Computed values

Q: What does RPBE give for spinel Cr2NiO4 (space group Fd-3m)?
A: The spin moment of Ni is 1.32 μB and the spin moment of Cr is 2.35 μB.
Experimentally, Cr2NiO4 (Fddd) has an ordered moment of 1.83 μB (for Ni, 2 K, neutron powder diffraction) and an ordered moment of 1.49 μB (for Cr, 2 K, neutron powder diffraction).

Task: estimate the HSE06 with spin-orbit coupling result for trigonal Te (at the r2SCAN+rVV10 geometry).
Answer: calculated least direct gap 0.38 eV
When it is measured, the band gap is 0.34 eV (crystalline Te).

Q: What does HSE06 give for TiBi12O20 (space group I23)?
A: The volume is 16.3 Å³ per atom.
In the lab, it shows a volume of 16.09 Å³/atom (293 K, diffraction).

Q: What does PBEsol give for A15 GaV3?
A: The formation energy is -0.20 eV per atom.

Task: estimate the r2SCAN0 result for V2Ba2Te2O11 (space group P2_1/m) (geometry: r2SCAN).
Answer: calculated least direct gap 5.59 eV

Q: What does rev-vdW-DF2 give for demicheleite-(Br) (BiSBr)?
A: The volume is 27.4 Å³ per atom.
Experimentally, it has a volume of 26.00 Å³/atom (diffraction).

Q: What does PBEsol give for CaTe2O5 (space group P2_1/c) (remark: of the electrons alone, at long wavelengths)?
A: The refractive index is 1.98 and the birefringence is 0.182.

Q: What does PBE+D3 give for fct PtFe?
A: The longitudinal speed of sound is 4.89 km/s, the transverse speed of sound is 2.68 km/s and the Debye temperature is 371 K.
In experiments on PtFe (L1_0, P4/mmm), the Debye temperature is 340 K (correlated Debye model).

Q: What does HSE06 give for chalcopyrite ZnSiAs2 (geometry: r2SCAN) (remark: on the structure from r²SCAN, of the electrons alone, at long wavelengths)?
A: The refractive index is 3.20 and the birefringence is 0.0287.
Experimentally, it has a refractive index of 3.1 (experimental value quoted from a compilation).

Task: estimate the LDA result for UB2 (space group P6/mmm).
Answer: volume 10.5 Å³ per atom
Measurements on it find a volume of 11.28 Å³/atom (diffraction).

Task: estimate the r2SCAN+D4 result for HoVO4 (space group I41/amd).
Answer: lattice constant a 7.072 Å and lattice constant c 6.241 Å
Measurements on it find a = 7.06, c = 6.25 Å (diffraction).

Task: estimate the optB88-vdW result for rock salt RbCl (remark: without LO-TO splitting).
Answer: highest zone-center phonon frequency 126 cm⁻¹
Experiment gives RbCl (Fm-3m) a highest zone-centre phonon of 118 cm⁻¹ (film, far-infrared transmission).

Task: estimate the G0W0 from HSE06 result for TiOBr (space group Pmmn) (structure optimized with r2SCAN+rVV10+U).
Answer: calculated band gap 2.83 eV
As measured, TiOBr (Pmmn) has a band gap of 1.65 eV (bulk).

Task: estimate the SCAN result for c-BN.
Answer: formation energy -1.36 eV per atom
Experiment gives BN (F-43m) a formation enthalpy of -266.8 kJ/mol (cubic (c-BN), 298 K, fluorine combustion calorimetry).

Task: estimate the optB86b-vdW result for rutile MnF2 (space group P4_2/mnm).
Answer: formation energy -2.44 eV per atom
As measured, it has a formation enthalpy of -2.748 eV/atom (298 K).

Q: What does PBE+D3 give for RbClO3 (space group R3m)?
A: The volume is 18.0 Å³ per atom.
As measured, it has a volume of 17.51 Å³/atom (diffraction).